Formula; Space group; Case; experiment; Functional; Result
φ-AgIn2; I4/mcm; at 1 GPa; AgIn2 (CuAl2 type, I4/mcm) at ambient pressure: a = 6.883, c = 5.615 Å; DFT (PBEsol); "unit-cell parameter a 6.762 Å; c lattice constant 5.634 Å; density 8.703 g/cm³; ⟨d_NN⟩ 2.885 Å; shortest In–X distance (X in the first shell) 2.919 Å; maximum first-shell In–neighbour separation r_max 3.616 Å"
gallium monophosphide; -; at 0.5 GPa; GaP (F-43m) at ambient pressure: volume = 20.24 Å³/atom (diffraction); DFT (PBEsol); volume 20.0 A^3/atom
AlBP2; R3m; -; -; DFT-LDA; formation energy -0.25 eV atom⁻¹
NaNCO; R3m; -; -; DFT (PBEsol); calculated E_g (direct) 4.573 eV
N1 Ti1 W1; P3m1; -; -; DFT (r2SCAN); "C13 197.1 GPa; C33 462.8 GPa; C44 123.9 GPa; intraband plasma frequency ω_p (isotropic average) 5.538 eV; Drude ħω_p (ab-plane component) 5.374 eV; intraband plasma frequency ω_p (E ∥ c) 5.853 eV"
Al1 Ga1 Sb2; R3m; -; -; DFT (PBEsol); bulk modulus 53 GPa
wurtzite boron monophosphide; -; +2.4% biaxial strain in the (11-20) plane; unstrained BP (F-43m): band gap = 2.0 eV (300 K); GW (G0W0 from PBE); calculated band-gap energy 1.67 eV
C1 Nb1 Ru1 Zr1; P-6m2; -; -; PET-MAD-S 1.6 (machine-learned potential); volume 14.7 A^3/atom